{"compound": "Sr2ScRuO6", "space_group": "P-1", "method": "WC", "average DOS within approximately ±0.2 eV of the Fermi level [states/eV per atom]": 0.253, "spin polarisation of the electronic states near the Fermi level [%]": 40.73, "maximum spin magnetic moment on a single atom [Bohr magnetons]": 1.546, "experimental value": "Sr2ScRuO6 (P21/c): ordered moment 1.97 μB (for Ru, 3 K, neutron powder diffraction)"}